Simulation summary

vdW-DF2 run on HfC (P63mc) finished: calculated E_gap = 0.0 eV
PBE+D3(BJ) run on As1 Cl1 Ti1 (P3m1) (remark: doubtful) finished: m_e* = 4.34 mₑ
GGA-PBE run on W3MoTe8 (Imm2) (remark: doubtful) finished: m_e* = 0.45 mₑ
GGA-PBE run on titanium vanadium oxide (TiVO4) (Pc), -2.25% axial strain in the [010] direction finished: net magnetization = 0.2 Bohr magnetons per atom
MACE-MPA-0 (machine-learned potential) run on tungsten vanadium nitride (W2VN3) (Immm) (remark: not the ground state) finished: heat of formation = -0.4 eV atom⁻¹
MACE-MPA-0 (machine-learned potential) run on ordered Ta0.25Nb0.75 (Pm-3n) finished: bulk modulus B_0 = 183 GPa
revPBE run on Mg1 Sb2 Si1 (R-3m) (remark: doubtful: it includes the strain energy of another functional's geometry) finished: relative energy E_rel (reference: Pna21 structure) = 139.3 meV/atom
r²SCAN run on La3 N3 O4 Ta2 (I-4m2) finished: volume = 14 Å³ per atom
GGA-PBEsol run on 2H-AuAlO2 (P63/mmc), under biaxial strain of +1% in the (0001) plane finished: m_e* = 0.54 mₑ
GW (G0W0 from LDA) run on cubic perovskite KNbO3, (001) biaxial strain, ε_∥ = +2%, ε_⊥ = 0 finished: calculated smallest valence-to-conduction band gap at the same k-point = 3.165 eV
PET-OMAD-S (machine-learned potential) run on Cd4 Mg1 S4 Se1 (I-4m2) finished: lowest zone-center optical phonon frequency (negative if imaginary) = 35.40 cm^-1
GGA-PBEsol run on copper aluminum oxide (CuAlO2) (Pna21) finished: m_e* = 0.62 mₑ
LDA run on magnesium tin zinc oxide (MgSn2ZnO4) (P4/nmm) finished: calculated smallest valence-to-conduction band gap at the same k-point = 1.560 eV
MACE-MPA-0+D3(BJ) (machine-learned potential) run on O5 Sb1 Ta1 (Amm2) finished: volume = 14 Å³ per atom
LDA run on w-BN (P63mc) finished: G_H = 405.3 GPa, Hill Young's modulus E_H = 911.6 GPa, elastic stiffness coefficient c11 = 992.2 GPa, elastic stiffness coefficient c12 = 148.5 GPa, elastic stiffness coefficient c13 = 65.46 GPa; vs experiment: BN (cubic, F-43m): shear modulus 405 GPa (polycrystal, 298 K); BN (α, P63/mmc): Young's modulus 33.73 GPa (ceramic, 298 K, hot-pressed, perpendicular to pressing direction)
HSE06@PBE run on zinc blende BP (F-43m) finished: calculated smallest valence-to-conduction band gap at the same k-point = 4.306 eV; vs experiment: BP (F-43m): smallest direct gap 4.25 eV (film, photo- and electroreflectance)
GGA-PBEsol run on Co2ZrSi2 (I4/mmm), +2% biaxial strain in the (001) plane finished: density of electronic states g(E) within roughly 0.2 eV on either side of the Fermi level = 0.610 states/eV per atom, strain energy per atom = 11.24 meV/atom, average in-plane stress (tensile positive) = 6.296 GPa
GGA-PBE run on NiAuMg2 intermetallic (P4/mmm), under biaxial strain of -0.5% in the (110) plane finished: volume = 16 Å³ per atom
GGA-PBEsol run on AuCd-type MoIr finished: lattice parameter along the a axis = 4.412 Å, lattice parameter b = 2.747 Å, lattice constant c = 4.799 Å, mass density = 16.46 g/cm3, mean nearest-neighbour (NN) spacing = 2.702 Å; vs experiment: a = 4.429, b = 2.752, c = 4.804 Å (diffraction, on the paper's own axes)
LDA run on IrHf2NbO8 (Cmm2) finished: mass density = 9.199 g/cm3, mean nearest-neighbour (NN) spacing = 1.995 Å, lattice parameter along the a axis = 6.680 Å, lattice parameter b = 6.720 Å, lattice constant c = 6.194 Å, mean Ir-site bond distance (CN = 6) = 2.034 Å
r²SCAN run on alpha-Li2O, under 12 GPa pressure finished: lattice parameter along the a axis = 4.420 Å, mass density = 2.299 g/cm3, mean nearest-neighbour (NN) spacing = 1.914 Å, smallest first-neighbour distance of lithium = 1.914 Å, longest center-to-vertex distance in the Li coordination polyhedron = 1.914 Å, volume change = -9.695 %; vs experiment: Li2O (Fm-3m) at ambient pressure: a = 4.61 Å (300 K, neutron diffraction), density 2013 kg/m³ (298 K)
GGA-PBE run on samarium nickel germanide (SmNi2Ge) (Pnma) finished: heat of formation = -0.6 eV atom⁻¹
HSE06@PBE run on cubic Ba2BiSbO6 finished: calculated E_gap = 2.7 eV
PBE+D3 run on indium gallium aluminum nitride (In2GaAl3N6) (Cm) (remark: doubtful: it includes the strain energy of another functional's geometry) finished: heat of formation = -0.9 eV atom⁻¹